DFT results

MgPdNiIn (space group F-43m) was studied in DFT (PBEsol), where its D(E) averaged from about 0.4 eV below to about 0.4 eV above EF equals 0.500 states/eV per atom, its GH equals 33.41 GPa, its Young's modulus (Voigt–Reuss–Hill average) equals 91.96 GPa, its elastic stiffness c11 equals 135.2 GPa, its elastic stiffness c12 equals 117.8 GPa and its elastic stiffness c44 equals 74.64 GPa.
A neutral Pt-on-V antisite in V2Fe3Pt3 (space group Pmmm) (32-atom cell) was studied in r2SCAN meta-GGA (remark: doubtful), where its D(E) averaged from about 0.4 eV below to about 0.4 eV above EF equals 0.613 states/eV per atom, its spin polarization near EF equals -68.42 %, its net magnetic moment of the simulation cell (spin only) equals 19.5 μ_B and its largest on-site spin moment equals 3.143 μ_B.
Within optPBE-vdW, a neutral La vacancy (13-fold site) in La3Rh2C2N3 (space group I4/mmm) (50-atom cell) is found to have a D(E) averaged from about 0.4 eV below to about 0.4 eV above EF of 0.277 states/eV per atom.
VNi (space group Cmmm) was studied in SG4, where its D(E) averaged from about 0.4 eV below to about 0.4 eV above EF equals 1.271 states/eV per atom.
Neutral Vac_Se (site 3 of 4) in TaSn2S2Se4 (space group P3m1) (periodic cell with 36 atoms) was studied in HSE06+D3(BJ), where its D(E) averaged from about 0.4 eV below to about 0.4 eV above EF equals 0.208 states/eV per atom.
In experiments on Cu4O3 (I41/amd), the ordered moment is 0.46 μB (single crystal, for Cu, single-crystal neutron diffraction). paramelaconite (Cu4O3) was studied in PBEsol+D3(BJ), where its D(E) averaged from about 0.4 eV below to about 0.4 eV above EF equals 0.474 states/eV per atom, its spin polarization near EF equals 2.53 % and its largest on-site spin moment equals 0.176 μ_B.
Ga substituting for Ge (5-fold site) in LaCoGe3 (space group I4mm) (1 in 15) was studied in r2SCAN+rVV10+SOC, where its D(E) averaged from about 0.4 eV below to about 0.4 eV above EF equals 0.367 states/eV per atom.
Sn substituting for Sb in Mg2Pt5Sb (space group Pbam) (1 in 4) was studied in HSE06 hybrid DFT, where its D(E) averaged from about 0.4 eV below to about 0.4 eV above EF equals 0.254 states/eV per atom.
Within HSE06 hybrid DFT, neutral Ge_Sn (next to 4 Ge) in Sn2Si5C2Ge5 (space group P1) (periodic cell with 28 atoms) is found to have a D(E) averaged from about 0.4 eV below to about 0.4 eV above EF of 0.082 states/eV per atom.
In_Zn in ZnAl3 (space group C2/m) (site fraction 1/9) was studied in r2SCAN+D3(BJ), where its D(E) averaged from about 0.4 eV below to about 0.4 eV above EF equals 0.341 states/eV per atom.
Within DFT (PBEsol), In substituting for Sn in Au5Ag5Sn2 (space group C2/m) (1 in 6) is found to have a D(E) averaged from about 0.4 eV below to about 0.4 eV above EF of 0.291 states/eV per atom.
Within DFT (PBEsol), NiAu2Ag3Pd6In3 (space group Cm) (remark: doubtful) is found to have a D(E) averaged from about 0.4 eV below to about 0.4 eV above EF of 0.792 states/eV per atom, a spin polarization near EF of -15.07 %, a largest on-site spin moment of 0.330 μ_B and an enthalpy of mixing ΔH_mix from the R3m end members AuAgPd2In and NiAgPd2In of 5.430 meV per atom.